{"compound": "GeSi3O8", "space_group": "C2", "system": "-1.5% uniaxial strain along [010]", "method": "HSE06@PBE", "theoretical lowest direct bandgap [eV]": 6.751}
{"compound": "Li2LuIn", "space_group": "Fm-3m", "method": "PBE", "N(E) within ~0.2 eV of E_F [states/eV per atom]": 0.223, "average Fermi velocity [10⁵ m/s]": 3.997}
{"compound": "Ta2MoOs", "space_group": "Fm-3m", "method": "PBE", "N(E) within ~0.2 eV of E_F [states/eV per atom]": 0.270, "average Fermi velocity [10⁵ m/s]": 5.227, "G_VRH [GPa]": 134.6, "VRH-averaged elastic modulus E [GPa]": 345.5, "second-order elastic constant C11 [GPa]": 497.3, "second-order elastic constant C12 [GPa]": 150.7}
{"compound": "delafossite LuAgO2", "method": "r²SCAN", "CBM effective mass [mₑ]": 0.52}
{"compound": "VMn", "space_group": "Pm-3m", "system": "applied [001]–[110] shear of +1.8%", "method": "PBEsol", "average Fermi velocity [10⁵ m/s]": 5.064, "ΔE vs. the undeformed cell [meV/atom]": 1.223, "shear stress component [GPa]": 1.844}
{"compound": "Zr4WSi5", "space_group": "R-3m", "method": "PET-MAD-S 1.6 (machine-learned potential)", "formation energy [eV/atom]": -0.49}
{"compound": "MgPb", "space_group": "P63/mmc", "method": "PBEsol", "N(E) within ~0.2 eV of E_F [states/eV per atom]": 0.501, "average Fermi velocity [10⁵ m/s]": 8.315, "direction-averaged ω_p [eV]": 6.892, "ab-plane unscreened plasma frequency [eV]": 6.941, "Drude plasma frequency for light polarized along c [eV]": 6.793, "⟨ρλ⟩ (orientational average) [10⁻¹⁶ Ω m²]": 10.55}
{"compound": "LiBiO3", "space_group": "R-3c", "method": "PBEsol", "second-order elastic constant C33 [GPa]": 165.8, "second-order elastic constant C44 [GPa]": 78.91, "ν_VRH": 0.266, "longitudinal sound velocity v_l (polycrystalline) [km/s]": 5.250, "polycrystalline transverse sound velocity [km/s]": 2.965, "elastic-constant Debye temperature T_D [K]": 428.9}
{"compound": "SbNbTe4", "space_group": "Cmmm", "method": "MACE-MPA-0 (machine-learned potential)", "remark": "doubtful: it relaxed to a cell whose proportions differ from the given one's by over 8%", "cell volume per atom [Å^3/atom]": 33.7}
{"compound": "rhombohedral BiFeO3", "space_group": "R3c", "system": "5 GPa", "measured": "BiFeO3 (rhombohedrally distorted perovskite, R3c) at ambient pressure: a = 3.965 Å (300 K); BiFeO3 (perovskite, R3c) at ambient pressure: density = 8.331 g/cm³ (from unit-cell volume)", "method": "PBEsol", "cell length a [Å]": 5.498, "c lattice constant [Å]": 13.31, "mass density [g/cm^3]": 8.941, "average nearest-neighbor distance ⟨d_NN⟩ [Å]": 2.000, "shortest Fe–neighbor distance in the first coordination shell [Å]": 1.920, "longest Fe bond length in the first coordination shell [Å]": 2.070}
{"compound": "ZnTe", "space_group": "F-43m", "system": "-1.5% biaxial strain in the (001) plane, other dimensions held", "measured": "unstrained ZnTe (sphalerite, F-43m): band gap = 2.25 eV (at Γ)", "method": "PBE+D3", "theoretical band gap E_g [eV]": 1.40}
{"compound": "NbZr2CN2", "space_group": "Immm", "method": "PBEsol", "remark": "doubtful: it includes the strain energy of another functional's geometry", "formation energy [eV/atom]": -1.45}
{"compound": "Cu2NiO3", "space_group": "P42/mmc", "system": "+1.2% uniaxial strain along [110]", "method": "LDA", "N(E) within ~0.4 eV of E_F [states/eV per atom]": 0.601, "ΔE vs. the undeformed cell [meV/atom]": 0.123, "uniaxial stress σ (positive in tension) [GPa]": 0.347}
{"compound": "WTiSi2", "space_group": "Imm2", "system": "+1% uniaxial strain along [001]", "method": "PBEsol", "cell volume per atom [Å^3/atom]": 14.5}
{"compound": "NbW2MoS8", "space_group": "P3m1", "system": "2 GPa", "method": "PBE+D3(BJ)", "remark": "doubtful", "N(E) within ~0.4 eV of E_F [states/eV per atom]": 0.186}
{"compound": "Y2ScGaN4", "space_group": "R3m", "method": "PET-OMat-S+D3(BJ) (machine-learned potential)", "remark": "without LO-TO splitting", "highest-frequency Γ mode without LO–TO splitting [cm^-1]": 612}
{"compound": "Hf2NbCN2", "space_group": "Immm", "method": "PBEsol", "N(E) within ~0.2 eV of E_F [states/eV per atom]": 0.310}
{"compound": "Gd5Ru3Zn2", "space_group": "I213", "method": "PBE+U", "largest single-site spin moment (m_max) [Bohr magnetons]": 6.960}
{"compound": "FeSe", "system": "two-dimensional structure", "method": "PBE", "remark": "doubtful", "cell length a [Å]": 3.680, "average nearest-neighbor distance ⟨d_NN⟩ [Å]": 2.304, "thickness t measured between outermost atomic centres [Å]": 2.773}
{"compound": "Ga3BAs4", "space_group": "P-43m", "method": "RPBE", "cell volume per atom [Å^3/atom]": 21.6}
{"compound": "ScInN2", "space_group": "P4/mmm", "system": "+1% uniaxial strain along [110]", "method": "PBEsol", "CBM effective mass [mₑ]": 0.11}
{"compound": "Ga4NP3", "space_group": "P-4m2", "system": "applied [100]–[001] shear of +4.5%", "method": "revPBE+D3(BJ)", "CBM effective mass [mₑ]": 0.10}
{"compound": "La4Mn3FeSi4", "space_group": "Pmm2", "system": "-3% biaxial strain in the (001) plane", "method": "LAK", "remark": "doubtful", "net magnetization [μB/atom]": 0.54}
{"compound": "CuInSn2", "space_group": "P-6m2", "method": "PBEsol", "formation energy [eV/atom]": 0.02}
{"compound": "ZrO2", "space_group": "Pca21", "system": "+1% biaxial strain in the (100) plane", "measured": "unstrained ZrO2 (Pca21): volume = 11.28 Å³/atom (diffraction)", "method": "PBE", "cell volume per atom [Å^3/atom]": 11.8}
{"compound": "HfAlC2", "space_group": "R-3m", "method": "PBEsol", "N(E) within ~0.2 eV of E_F [states/eV per atom]": 0.532, "average Fermi velocity [10⁵ m/s]": 4.618}
{"compound": "MgGeSb2", "space_group": "R3m", "system": "lattice fixed to that of MgSnSb2", "method": "r²SCAN", "N(E) within ~0.2 eV of E_F [states/eV per atom]": 0.324, "average Fermi velocity [10⁵ m/s]": 3.218}
{"compound": "Hf2Ta2Fe2C", "space_group": "I-4m2", "method": "PBE", "net magnetization [μB/atom]": 0.00}
{"compound": "SrRu2FeSn6", "space_group": "Cmcm", "method": "PBE", "largest single-site spin moment (m_max) [Bohr magnetons]": 1.480}
{"compound": "OsFe2Pt", "space_group": "P4/mmm", "method": "SevenNet-l3i5 (machine-learned potential)", "remark": "doubtful: it relaxed to a cell whose proportions differ from the given one's by over 8%", "elastic-constant Debye temperature T_D [K]": 218.4}
{"compound": "Zr2Nb3CN4", "space_group": "Immm", "system": "-2% equibiaxial strain in (001)", "method": "MACE-MPA-0 (machine-learned potential)", "ΔE vs. the undeformed cell [meV/atom]": 12.58, "half-trace of the in-plane stress tensor (compression negative) [GPa]": -8.846}
{"compound": "RuPtNi2Ge4", "space_group": "Pm", "system": "+1.5% equibiaxial strain in (010)", "method": "LDA", "N(E) within ~0.2 eV of E_F [states/eV per atom]": 0.303, "half-trace of the in-plane stress tensor (compression negative) [GPa]": 3.043}